Simulation summary

Crystal  Symmetry  System  Theory  Remark  Result  lab value
SnSi2Ge3  Cc  -  GFN1-xTB (tight binding)  -  B_0 75 GPa  -
lithium nickel oxide LiNiO2  P4/mmm  biaxially strained by -0.75% in the (110) plane  PBE  -  DOS near E_F (about ±0.2 eV) 0.713 states/eV per atom; Fermi velocity averaged over the Fermi surface 3.414 10⁵ m/s; electron spin polarization in an energy window around E_F -6.85 %; maximum local spin moment 0.099 Bohr magnetons; strain energy per atom 1.077 meV/atom  -
tin zinc telluride Sn4ZnTe5  I4/mmm  -  MACE-MPA-0 (machine-learned potential)  -  lowest zone-center optical phonon frequency (negative if imaginary) -89.09 1/cm  -
argutite (GeO2)  -  Pnnm before geometry optimization  PBEsol  without LO-TO splitting  maximum zone-center phonon frequency (no LO-TO splitting) 817 1/cm  highest zone-centre phonon = 870 cm⁻¹ (rutile, single crystal, B2g, Raman)
hafnium palladium silicide HfPdSi  Pnma  -  TPSS  doubtful: it includes the strain energy of another functional's geometry  formation energy from the elements -0.99 eV atom⁻¹  -
Cu5AuSn2  Amm2  -0.5% biaxial strain in the (010) plane  PBEsol  -  cell volume per atom 14.7 Å3/atom  -
LaYAl2O6  P4/mmm  -  MACE-MPA-0 (machine-learned potential)  -  cell volume per atom 10.7 Å3/atom  -
W  -  -  EAM (force field)  -  B_0 308 GPa  bulk modulus = 311 GPa (293 K)
MgAg2  Fd-3m  -  PET-MAD-S 1.6 (machine-learned potential)  -  G_VRH 23.76 GPa; VRH-averaged elastic modulus E 64.24 GPa; C11 91.91 GPa; C12 62.47 GPa; C44 32.75 GPa; ν (Hill average) 0.352  -
ordered In0.5Ga0.5P0.5As0.5  R3m  biaxially strained by +0.5% in the (0001) plane  PBEsol  -  cell volume per atom 24.2 Å3/atom  -
tin hafnium molybdenum sulfide SnHf2MoS8  P3m1  -  optB88-vdW  -  cell volume per atom 21.6 Å3/atom  -
sodium indium tungsten oxide NaInW2O8  P2  -  PBEsol  -  cell volume per atom 12.1 Å3/atom  NaInW2O8 (P2/c): volume = 12.27 Å³/atom (diffraction)
yttrium scandium gallium nitride YScGaN3  Pmmm  -  PET-MAD-S 1.6+D3(BJ) (machine-learned potential)  -  cell volume per atom 11.8 Å3/atom  -
GeSi2O6  C222  +2% [010] uniaxial strain  PBE  -  first-shell Ge bond distance (max.) 1.747 Å; mean transverse strain ε_trans -0.643 %  -
ruthenium cobalt nickel silicide RuCoNi2Si8  P2/m  -  PET-OMat-S (machine-learned potential)  -  G_VRH 39.65 GPa; VRH-averaged elastic modulus E 109.9 GPa  -
Ga6N3P2As  P3m1  -  MACE-MPA-0 (machine-learned potential)  -  formation energy from the elements -0.21 eV atom⁻¹  -